NiRu3 (space group P-6m2), Cu at the Ni position, 1 out of 9 by BEEF-vdW → DOS within ~0.4 eV of EF 1.015 states/eV per atom
Hf3CP (space group Cmcm) by MS-PBEl → DOS within ~0.4 eV of EF 0.363 states/eV per atom
InGeO3 (space group P-31m), Pb at the Ge position, 1 out of 6 by r2SCANh → theoretical max. energy gap near EF 2.186 eV, theoretical energy gap between occupied and unoccupied states 2.186 eV
CaLiSi2 (space group Pnma), Mg at the Li position, doped with 25% magnesium by DFT (LDA) → DOS within ~0.4 eV of EF 0.262 states/eV per atom
SnK2Se3 (space group P-1), neutral Se interstitial, 36-atom supercell, referenced to the pure elements by SevenNet-0 (machine-learned potential) → formation energy E_f 0.14 eV
Sn2CuPd5 (space group Pbam) by vdW-DF3-opt1 → DOS within ~0.4 eV of EF 0.372 states/eV per atom
InAgP2Se6 (space group P-31c), two-dimensional (2D) nanosheet, number of layers: 4 by HSE06+D3 → ionization potential (IP) 6.06 eV
AlFeMnW (1 1 0) (space group F-43m), 4.1 Å thick layer by hybrid DFT (HSE06) (remark: doubtful: it includes the strain energy of another functional's geometry) → E_surf 1.93 J/m^2
ZnCr2C (11-20) (space group R-3m), 5.6 Å thick layer by PBEsol+DMFT → largest persistent d-electron local moment in the paramagnet 3.383 Bohr magnetons, max. instantaneous d moment 3.638 Bohr magnetons
Al2GaCuIr2Ti3 (0 1 0) (space group Amm2), 6.2 Å thick layer by DFT (PBEsol) → theoretical energy gap 0.00 eV
Cu2AuSiS4 (space group I-42m), neutral Si-site vacancy, 32-atom supercell, referenced to the pure elements by hybrid DFT (HSE06) (remark: doubtful: it includes the strain energy of another functional's geometry) → formation energy E_f 5.39 eV
ordered Cs1.5K0.5AuP (space group Pm), neutral P-site vacancy (site 1 of 2), cell size N_atoms = 32 by r2SCAN0 → theoretical max. energy gap near EF 1.055 eV, largest on-site spin moment 0.037 Bohr magnetons
TiMo3S2Te6 (space group P3m1), neutral Mo-on-Te antisite (site 4 of 6), 36-atom cell by DFT (LDA) → DOS within ~0.4 eV of EF 0.486 states/eV per atom
Al2Rh6B (1 1 1) (space group Fm-3m), 13.5 Å thick layer by hybrid DFT (HSE06) → DOS within ~0.2 eV of EF 0.520 states/eV per atom
MnInF3 (space group C2/m) by HISS (remark: not the ground state) → largest on-site spin moment 4.415 Bohr magnetons
Al5Ni2La (space group Immm) by hybrid DFT (HSE06) → DOS within ~0.4 eV of EF 0.272 states/eV per atom
In4AuPdSr2 (space group Amm2) by DFT (r2SCAN) → DOS within ~0.4 eV of EF 0.383 states/eV per atom
rutile-type SiO2 by hybrid DFT (HSE06) → theoretical max. energy gap near EF 7.783 eV, theoretical energy gap between occupied and unoccupied states 7.783 eV; vs measured: optical gap 8.75 eV (single crystal, 290 K, optical absorption threshold)
ordered Cd0.6Hg0.4S0.4Te0.6 (space group Cm) by hybrid DFT (HSE06) → theoretical energy gap 0.60 eV
LiNbO3-type ZnGeO3, Ag at the Zn position, 1 out of 14 by DFT (PBEsol) → net spin magnetic moment per cell 1 Bohr magnetons, largest on-site spin moment 0.416 Bohr magnetons
GaCuPdCa (11-20) (space group R3m), 4.3 Å thick layer by PET-OMAD-S (machine-learned potential) → E_surf 1.06 J/m^2
Y2Cu2Ga (space group C2/m), neutral Ga-on-Y antisite, 35-atom cell by r2SCAN+SOC → DOS within ~0.4 eV of EF 0.630 states/eV per atom
SrPt2ZnIn (space group I-4m2), neutral In-on-Sr antisite, 25-atom cell by DFT (r2SCAN) → DOS within ~0.4 eV of EF 0.400 states/eV per atom
SnRh3 (10-10) (space group P63/mmc), 14.5 Å thick layer by DFT (LDA) (remark: doubtful: it includes the strain energy of another functional's geometry) → E_surf 1.71 J/m^2